[MS0] K2AuP in Cmcm, No. 63, substitutional Bi on the P site (Bi_P), 1 in 8: calculated max. energy gap near EF = 1.145 eV, calculated energy of the lowest unoccupied state relative to the highest occupied state = 1.145 eV
[MACE-MPA-0 (machine-learned potential)] Al2GaPAs2(010) surface in Imm2, No. 44, 11.9 Å film: specific surface energy = 0.65 J m⁻²
[HSE06] Na2In2AsP in P-1: ΔEf = -0.41 eV per atom
[MACE-MPA-0 (machine-learned potential)] Mn6Fe3Co2Ni in Cm, No. 8: volume = 10.6 Å3/atom
[PBEsol] FeIr2Pd(11-20) surface in R-3m, No. 166, 5.4 Å film: specific surface energy = 2.82 J m⁻²
[HSE06] YInO3 in P63cm, No. 185, substitutional Bi on the In site (Bi_In), 1 in 6: calculated max. energy gap near EF = 2.926 eV, calculated energy of the lowest unoccupied state relative to the highest occupied state = 2.926 eV; vs measured: undoped YInO3 (P63cm): band gap 3.8 eV (powder, diffuse reflectance edge)
[r2SCAN+D3(BJ)] YHBrI in P-3m1, No. 164, two-dimensional crystal, 3 layers: me* = 1.35 m₀
[HSE06] Ti2IrGe2(001) surface in C2/m, No. 12, 8.4 Å film (remark: doubtful: it includes the strain energy of another functional's geometry): specific surface energy = 1.44 J m⁻²